Computed values

Task: estimate the CAM-B3LYP+SOC result for GaAlO3 in No. 161.
Answer: calculated minimum direct energy gap 9.232 eV
As measured, GaAlO3 (alloy, R-3c) has a band gap of 6.45 eV (film, XPS energy-loss onset).

Task: estimate the LDA result for YBiO4 in No. 15.
Answer: average electron effective mass 0.31 m₀

Task: estimate the SCAN result for ordered Sn0.5Si0.5O2 in No. 65.
Answer: cell volume per atom 9.8 Å^3/atom

Q: What does HISS give for double perovskite Sr2CrSbO6 in No. 12?
A: The largest local magnetic moment (spin contribution) is 2.602 Bohr magnetons.
In experiments on Sr2CrSbO6 (P-1), the ordered moment is 2.368 μB (for Cr, 2 K, neutron powder diffraction).

Q: What does r²SCAN give for CsKIn2Pb2 in No. 99?
A: The calculated band gap is 0.00 eV.

Q: What does r²SCAN give for In4GaP2Sb3 in R3m (+2% biaxial strain in the (0001) plane, other dimensions held)?
A: The strain-induced change in total energy is 9.045 meV/atom and the half-trace of the in-plane stress tensor (compression negative) is 2.292 GPa.

Q: What does MACE-MPA-0 (machine-learned potential) give for Ta2HfAl9 in Fmmm (remark: without LO-TO splitting)?
A: The maximum zone-center phonon frequency (no LO-TO splitting) is 378 1/cm.

Q: What does LAK give for MgHfAg2 in No. 225?
A: The E_form is 0.10 eV atom⁻¹.

Q: What does PBEsol give for SnGe3SSe3 in R3m?
A: The cell volume per atom is 22.2 Å^3/atom.

Q: What does SCAN+rVV10 give for BaSr2CaO4 in Cmmm?
A: The average electron effective mass is 0.53 m₀.

Task: estimate the PBEsol result for Ta3W2Cu in No. 123.
Answer: elastic constant C33 324.4 GPa, elastic constant C44 65.63 GPa, Poisson's ratio from the Hill-averaged bulk and shear moduli 0.364, vL (polycrystal) 4.384 km/s, transverse wave speed cT in a polycrystalline solid 2.029 km/s and θD from the mean sound velocity 270.2 K

Q: What does LDA give for Rb2LiTeH in No. 123?
A: The average electron effective mass is 0.48 m₀.

Task: estimate the PBEsol result for KY2NbO6 in No. 12.
Answer: calculated band gap 3.76 eV

Task: estimate the r²SCAN result for LiKMoO4 in No. 82 (remark: doubtful).
Answer: mh* (harmonic average over directions) 5.483 m₀

Task: estimate the r2SCAN+D4 result for Rb2Ca2SbBi in No. 99 (+1.5% uniaxial strain along [100]).
Answer: strain-induced change in total energy 0.967 meV/atom and tension-positive uniaxial stress 0.497 GPa

Q: What does r2SCAN+rVV10 give for AgNiTe2 in No. 166?
A: The E_form is -0.10 eV atom⁻¹.

Q: What does r2SCAN+SOC give for AlTaGe in No. 129 (on the lattice of MgTaGe)?
A: The density of states within about 0.2 eV of the Fermi energy is 0.462 states/eV per atom.

Q: What does PBEsol give for MgZnCd2Se4 in No. 8?
A: The cell volume per atom is 26.1 Å^3/atom.

Task: estimate the PET-MAD-S 1.6 (machine-learned potential) result for Li2Al2SeTe3 in No. 5.
Answer: θD from the mean sound velocity 217.4 K

Task: estimate the r²SCAN result for NbIrCo2 in P4/mmm (+1.6% biaxial strain in the (110) plane).
Answer: ε⊥ (normal to the (110) plane) -0.897 %

Q: What does MN15 give for ZrOSe in P4/nmm?
A: The cell volume per atom is 14.6 Å^3/atom.

Q: What does MACE-MPA-0 (machine-learned potential) give for IrNiSi2 in No. 26?
A: The lowest zone-centre optic mode frequency (negative when imaginary) is 89.15 1/cm.

Q: What does r2SCAN+D3(BJ) give for Al2AsPSe8 in C2 (remark: doubtful: it relaxed to a cell whose proportions differ from the given one's by over 8%)?
A: The cell volume per atom is 27.0 Å^3/atom.

Task: estimate the HSE06 result for MoPt2 in No. 71 (-1.5% uniaxial strain along [100]).
Answer: cell volume per atom 14.8 Å^3/atom
When unstrained MoPt2 (Immm) is measured, the volume is 14.77 Å³/atom (diffraction).

Task: estimate the PBEsol result for Ta2Se3 in P21/m (remark: without LO-TO splitting).
Answer: maximum zone-center phonon frequency (no LO-TO splitting) 284 1/cm

Task: estimate the MACE-MPA-0 (machine-learned potential) result for B2Al5As4Sb3 in No. 160.
Answer: Hill shear modulus 28.56 GPa, E_Hill 75.87 GPa, elastic constant C11 110.0 GPa, elastic constant C12 52.42 GPa, elastic constant C13 50.04 GPa and elastic constant C33 140.4 GPa

Task: estimate the HSE12 result for Fr2WOCl5 in No. 107 (+3% biaxial strain in the (001) plane) (remark: doubtful: the average over energy may be far from the value at the Fermi level itself, and can even change the other way).
Answer: density of states within about 0.2 eV of the Fermi energy 0.530 states/eV per atom

Task: estimate the HSE06 result for LaPdPb2Si in No. 107 (remark: without LO-TO splitting).
Answer: maximum zone-center phonon frequency (no LO-TO splitting) 356 1/cm

Task: estimate the LDA result for InAsO4 in I41/a.
Answer: bulk modulus B 176 GPa

Q: What does LDA give for BiSbTe5 in No. 8 (remark: without LO-TO splitting)?
A: The maximum zone-center phonon frequency (no LO-TO splitting) is 163 1/cm.

Task: estimate the B3LYP result for ZnTlAlSe3Te in P1 (-1% biaxial strain in the (001) plane).
Answer: calculated band gap 1.56 eV

Q: What does PET-OMat-S (machine-learned potential) give for Ti2CdN in No. 63?
A: The E_form is -1.00 eV atom⁻¹.